Computed values

We ran r2SCAN+rVV10 on trigonal FeGa₂F₉ (iron gallium fluoride) (space group P-3m1) and found that its volume per atom is 13.6 A^3/atom.

When tetragonal Li₂ZnSnTe₄ (lithium zinc tin telluride) (space group I-42m) is calculated with HSE06+D3, the volume per atom is 29.0 A^3/atom.

We ran DFT-PBEsol on trigonal TiGa₄C₄ (titanium gallium carbide) (space group P-3m1) and found that its volume per atom is 11.6 A^3/atom.

We ran DFT-r2SCAN on NdCoGa (space group Pnma) and found that its volume per atom is 19.4 A^3/atom.

We ran DFT-r2SCAN on monoclinic Ba₂MgO₃ (barium magnesium oxide) (space group C2/c) and found that its volume per atom is 17.7 A^3/atom.

When cubic neodymium monotelluride (space group Fm-3m) is calculated with r2SCAN+rVV10, the volume per atom is 31.9 A^3/atom. In the lab, it shows a volume of 30.50 Å³/atom (diffraction).

We ran DFT-r2SCAN on Pt3Cr(SO4)4 (space group P-1) and found that its volume per atom is 14.5 A^3/atom.

When Tb2Ni2Cd (space group Cmmm) is calculated with DFT-r2SCAN, the volume per atom is 20.2 A^3/atom.